First-principles data

formula	space group	system	theory	remark	result	experiment
orthorhombic Rb2TiF5(010) slab	Immm	9.5 Å thick film	DFT (r2SCAN)	-	mean distance to the closest neighbouring atom 2.136 Å; extent of the slab's atomic coordinates along the surface normal 8.636 Å; closest atom–atom distance 1.884 Å	-
AgCuF6	R-3	-	vdW-DF-C09	doubtful: it includes the strain energy of another functional's geometry	E_form -1.25 eV/atom	-
tetragonal Ti3In(100) slab	I4/mmm	8.0 Å thick film	vdW-DF3-opt2	doubtful: it includes the strain energy of another functional's geometry	surface energy γ 1.87 J/m²	-
trigonal yttrium trifluoride(0001) slab	P-3c1	6.9 Å thick film	AM05	-	ionization potential (IP) 8.55 eV	-
NbMn2S6	-	2D sheet	DFT (r2SCAN)	-	density of states within about 0.4 eV of the Fermi energy 0.359 states/eV per atom; spin polarization around the Fermi energy -36.46 %; largest local magnetic moment (spin contribution) 2.893 μ_B	-
B19 TiAu	Pmma	-	hybrid DFT (HSE06)	-	volume 16.9 Å³/atom	TiAu (Pm-3m): volume = 17.23 Å³/atom (diffraction)
rhombohedral Ca3MgPd8	R3m	Hf(Ca) defect (next to 3 Ca, 1 Mg and 12 Pd), substitution level 1/12	DFT (r2SCAN)	-	substitutional energy 0.90 eV	-
tetragonal TaWN(100) slab	P4/nmm	6.1 Å thick film	DFT (PBEsol)	-	calculated band gap 0.00 eV	-
trigonal Ni2CoIn2	P-3m1	-	DFT (r2SCAN)	-	density of states within about 0.4 eV of the Fermi energy 0.599 states/eV per atom; spin polarization around the Fermi energy -30.85 %; largest local magnetic moment (spin contribution) 2.103 μ_B	-
orthorhombic Li9BiSb2(001) slab	Immm	13.9 Å thick film	WC	-	conduction band minimum below the vacuum level 2.71 eV	-
La2CuZn4Ga3	P-4m2	neutral H interstitial, 30-atom cell, from the pure elements	PET-MAD-S 1.6 (machine-learned potential)	-	defect formation energy -0.24 eV	-
monoclinic ScCl2Br	C2/m	-	HSE06+D3(BJ)	-	calculated band gap 4.59 eV	-
monoclinic AgIn2Te3I	Cm	-	DFT (PBEsol)	-	closest atom–atom distance 2.705 Å	-
tetragonal MgPd5Zn2(100) slab	I4/mmm	10.2 Å thick film	DFT (PBEsol)	-	density of states within about 0.2 eV of the Fermi energy 0.240 states/eV per atom	-
monoclinic ordered SrS0.25Se0.75	P2/c	-	r2SCAN+D3(BJ)-ATM+SOC	doubtful	conduction-band effective mass 0.40 mₑ	-
orthorhombic Rb2PdF3Cl(110) slab	Amm2	5.3 Å thick film	hybrid DFT (HSE06)	-	mean distance to the closest neighbouring atom 2.209 Å; extent of the slab's atomic coordinates along the surface normal 4.912 Å; closest atom–atom distance 1.957 Å	-
orthorhombic Sc2SiSe(010) slab	Cmcm	10.4 Å thick film	DFT (PBEsol)	-	density of states within about 0.2 eV of the Fermi energy 0.461 states/eV per atom	-
In6AlAs6Sb	R3m	-	hybrid DFT (HSE06)	-	E_form -0.34 eV/atom	-
Ga3AlN3P	Pm	neutral N interstitial, 32-atom cell	hybrid DFT (HSE06)	-	calculated energy gap between occupied and unoccupied states 0.452 eV; total magnetization of the cell 1 μ_B; largest local magnetic moment (spin contribution) 0.169 μ_B	-
hexagonal VPt3(0001) slab	P63/mmc	4.5 Å thick film	MEAM (force field)	-	surface energy γ 1.94 J/m²	-
tetragonal FeRhPd	P4/nmm	-	PET-OMat-S (machine-learned potential)	without LO-TO splitting	maximum zone-center phonon frequency (no LO-TO splitting) 283 cm⁻¹	-
tetragonal Sc2MnAgC	P4/mmm	neutral V(Ag) defect, 30-atom cell, chemical potentials of the pure elements	DFT (PBEsol)	not the ground state; doubtful: the cells may be in different spin or electronic states, so their differences needn't come from the stated change	defect formation energy 1.42 eV	-
Cd5HgS2Se4	P3	-	DFT (PBEsol)	-	bulk modulus B0 54 GPa	-
rhombohedral InGa3Al3P7	R3m	neutral V(Al) defect (site 2 of 3), supercell size: 42 atoms	DFT (r2SCAN)	-	mean outward relaxation of the nearest neighbours around the defect 0.013 Å; largest host-atom relaxation distance 0.065 Å	-